Calculated properties

Q: What does vdW-DF-C09 give for the Co-Ni-In-Bi compound CoNiInBi (Pmn2₁, no. 31)?
A: The D(E) averaged from about 0.4 eV below to about 0.4 eV above EF is 0.927 states/eV per atom.

Task: estimate the MACE-MPA-0 (machine-learned potential) result for the potassium rubidium titanium chloride KRbTiCl₅ (Pmmm, no. 47) (1 + 1 superlattice).
Answer: bulk modulus K 15 GPa

Q: What does MACE-MPA-0 (machine-learned potential) give for SrBaSe₄Te₂ (P2₁, no. 4) (2 + 2 superlattice)?
A: The G_VRH is 12.45 GPa, the polycrystalline Young's modulus (Hill) is 32.68 GPa, the Poisson's ratio (Voigt–Reuss–Hill average) is 0.312, the polycrystalline longitudinal sound velocity is 2.886 km s⁻¹, the S-wave velocity of the polycrystalline material is 1.508 km s⁻¹ and the θD^el is 161.3 K.

Task: estimate the AFQMC result for delafossite AlCuO₂ (R-3m, no. 166).
Answer: E_coh per atom 5.532 eV atom⁻¹

Q: What does BEEF-vdW give for Co₂Nb₂SiGe (P2₁/m, no. 11) (2 + 2 superlattice)?
A: The D(E) averaged from about 0.4 eV below to about 0.4 eV above EF is 0.590 states/eV per atom.

Task: estimate the PBEsol+DMFT result for the Zr-Co-Ga compound Zr₄Co₃Ga (P4/mmm, no. 123).
Answer: largest screened d-shell local moment in the paramagnetic phase 0.551 μ_B, largest instantaneous d-shell magnetic moment 1.508 μ_B and mass enhancement factor 1.617

Q: What does DFT (r2SCAN) give for a sheet of Ti2PSe2 (two layers, parallel, Se over P)?
A: The WF is 5.44 eV.

Task: estimate the MS2 result for CuAu-type InCuSe₂.
Answer: average volume per atom 24.3 Å3/atom
As measured, InCuSe2 (I-42d) has a volume of 24.30 Å³/atom (293 K, diffraction).

Q: What does DFT (PBEsol) give for CdHgOTe (P-4) (2 + 2 superlattice)?
A: The R(589 nm) is 34.07 %, the refractive index at a wavelength of 589 nm is 3.067, the imaginary part of the refractive index at 589 nm is 1.438, the refractive index at a wavelength of 193 nm is 1.531 and the imaginary part of the refractive index at 193 nm is 1.913.

Task: estimate the SevenNet-l3i5 (machine-learned potential) result for the ytterbium palladium antimonide YbPdSb (F-43m, no. 216).
Answer: average volume per atom 24.3 Å3/atom
In the lab, it shows a volume of 22.42 Å³/atom (diffraction).

Q: What does DFT (r2SCAN) give for Sr₂BaTeSe₂ (Cc, no. 9)?
A: The hole conductivity effective mass (directional harmonic mean) is 0.467 m_0.

Q: What does hybrid DFT (HSE06) give for Mo3Rh (Pm-3n)?
A: The calculated energy gap is 0.00 eV.

Task: estimate the r2SCAN+rVV10 result for the niobium nickel platinum germanide Nb₂NiPtGe₂ (Pmc2₁, no. 26) (1 + 1 superlattice).
Answer: calculated energy gap 0.00 eV

Task: estimate the HSE06+BSE result for the rubidium potassium oxide RbKO₂ (C2/m, no. 12) (2 + 2 superlattice).
Answer: binding energy Eb of the lowest-energy direct exciton 2.638 eV

Task: estimate the PET-OMat-S (machine-learned potential) result for the cesium nickel rhodium sulfide Cs₂NiRhS₄ (P2/m, no. 10) (1 + 1 superlattice).
Answer: ΔEf -0.56 eV atom⁻¹

Task: estimate the DFT (r2SCAN) result for omega-phase Ti.
Answer: D(E) averaged from about 0.4 eV below to about 0.4 eV above EF 1.022 states/eV per atom

Q: What does SevenNet-l3i5 (machine-learned potential) give for Co₂Ru₂TiHfSc₂ (P4mm, no. 99) (1 + 1 superlattice)?
A: The bulk modulus K is 162 GPa.

Task: estimate the DFT (r2SCAN) result for the La-Ag-Al-In compound LaAg₂AlIn (P4/mmm, no. 123) (2 + 2 superlattice).
Answer: D(E) averaged from about 0.4 eV below to about 0.4 eV above EF 0.582 states/eV per atom

Task: estimate the PET-MAD-S 1.6 (machine-learned potential) result for Cd3Zn3SeSTe4 (P1) (2 + 2 superlattice).
Answer: average volume per atom 29.0 Å3/atom

Task: estimate the DFT (r2SCAN) result for Nb₄Te₄SeS (Cm, no. 8) (1 + 1 superlattice).
Answer: average volume per atom 23.1 Å3/atom

Q: What does DFT (r2SCAN) give for the manganese cobalt nickel silicide Mn₂CoNiSi₂ (P2₁/c, no. 14) (2 + 2 superlattice)?
A: The magnetization M is 1.15 μ_B/atom.

Task: estimate the OFR2 result for the W-Pd-Au compound WPd₂Au (R-3m, no. 166).
Answer: D(E) averaged from about 0.4 eV below to about 0.4 eV above EF 0.743 states/eV per atom

Q: What does AFQMC give for davemaoite (CaSiO₃) (Pm-3m, no. 221)?
A: The average volume per atom is 9.1 Å3/atom.
Experimentally, CaSiO3 (P-1) has a volume of 13.36 Å³/atom (diffraction).

Task: estimate the DFT (r2SCAN) result for SnPbTe2 (P-3m1) (3 + 3 superlattice).
Answer: average volume per atom 34.2 Å3/atom

Task: estimate the PET-OMat-S (machine-learned potential) result for Mg₂Mo₂TiZrC₂ (P3m1, no. 156) (1 + 1 superlattice).
Answer: ΔEf -0.24 eV atom⁻¹

Q: What does SG4 give for Mg₂PbSnSe₂Te₂ (P3m1, no. 156) (2 + 2 superlattice) (remark: doubtful)?
A: The electron band mass is 0.32 m_0.

Q: What does PBEsol+D3 give for a sheet of Po2Bi2S (two layers, parallel, Po over Po)?
A: The calculated direct gap Eg,dir is 0.609 eV.

Task: estimate the HLE17 result for MgZrCo2Ni2 (Imm2) (1 + 1 superlattice).
Answer: magnetization M 0.34 μ_B/atom

Q: What does DFT-LDA give for chalcopyrite ZnSnAs2 (I-42d)?
A: The calculated energy gap is 0.00 eV.
Measurements on it find a band gap of 0.73 eV (chalcopyrite, 300 K).

Q: What does DFT (r2SCAN) give for the Ba-Ag-Al compound BaAg₂Al (Cmcm, no. 63)?
A: The average volume per atom is 26.1 Å3/atom.

Task: estimate the vdW-DF-cx result for hexagonal GaN.
Answer: hole conductivity effective mass (directional harmonic mean) 0.442 m_0, G_VRH 105.6 GPa, polycrystalline Young's modulus (Hill) 266.2 GPa, second-order elastic constant C11 332.9 GPa, second-order elastic constant C12 125.8 GPa and second-order elastic constant C13 92.69 GPa
Experiment gives it a hole mass of 0.6 m_e (300 K), a shear modulus of 118 GPa, a Young's modulus of 323 GPa (single crystal, 298 K), a C11 of 390 GPa (wurtzite), a C12 of 145 GPa (298 K) and a C13 of 106 GPa (single crystal, 300 K).

Q: What does DFT (PBEsol) give for Al₂AsP (P-6m2, no. 187) (3 + 3 superlattice)?
A: The θD^el is 436.6 K.